First-principles data

Task: estimate the CHGNet 0.3.0+D3(BJ) (machine-learned potential) result for Zr3Se2S4 in P-1.
Answer: volume per atom 23.3 Å³ per atom

Q: What does DFT (PBEsol) give for SrTiSi2 in Pmc2_1?
A: The volume per atom is 21.8 Å³ per atom.

Q: What does PET-OMat-S (machine-learned potential) give for TaNbS8 in P422?
A: The volume per atom is 18.6 Å³ per atom.

In the lab, InP (F-43m) shows a volume of 25.03 Å³/atom (diffraction).
Task: estimate the PBEsol+D3 result for InP.
Answer: volume per atom 25.3 Å³ per atom

Q: What does PET-OMat-S (machine-learned potential) give for KHfAsCl2 in P-6m2?
A: The volume per atom is 30.6 Å³ per atom.

Task: estimate the r2SCAN meta-GGA result for Zr2TaNbN4 in Pmm2 ((001) in-plane biaxial strain of +1%).
Answer: volume per atom 11.5 Å³ per atom

Q: What does r2SCAN meta-GGA give for NaLaTi2O6 in Fm-3m (at a pressure of 1.5 GPa)?
A: The volume per atom is 11.5 Å³ per atom.

Task: estimate the PET-OMat-S (machine-learned potential) result for WMoAl10 in P312 (at a pressure of 4 GPa).
Answer: volume per atom 15.0 Å³ per atom

Task: estimate the DFT (PBEsol) result for Ni3Al5 in P4/mmm (-1% biaxial strain in the (001) plane).
Answer: volume per atom 12.7 Å³ per atom

Q: What does r2SCAN meta-GGA give for BaPbSn2O6 in Amm2 ((100) in-plane biaxial strain of -4.5%)?
A: The volume per atom is 13.1 Å³ per atom.

Task: estimate the PET-OMat-S (machine-learned potential) result for La2Pd4Ga3Al3 in P6/mmm.
Answer: volume per atom 18.8 Å³ per atom

Task: estimate the SevenNet-0 (machine-learned potential) result for Sr2HfTiO6 in Amm2.
Answer: volume per atom 13.5 Å³ per atom

Q: What does DFT (PBE) give for Nb8C3N5 in Pmmm?
A: The volume per atom is 11.0 Å³ per atom.

Task: estimate the DFT (PBE) result for ZrHfCN in R3m.
Answer: volume per atom 12.4 Å³ per atom

Task: estimate the DFT (PBE) result for LaYF6 in P2/m (remark: doubtful).
Answer: volume per atom 16.5 Å³ per atom

Task: estimate the PET-OMAD-S (machine-learned potential) result for InGa2B2P5 in I-4m2 (-0.5% biaxial strain in the (001) plane).
Answer: volume per atom 17.0 Å³ per atom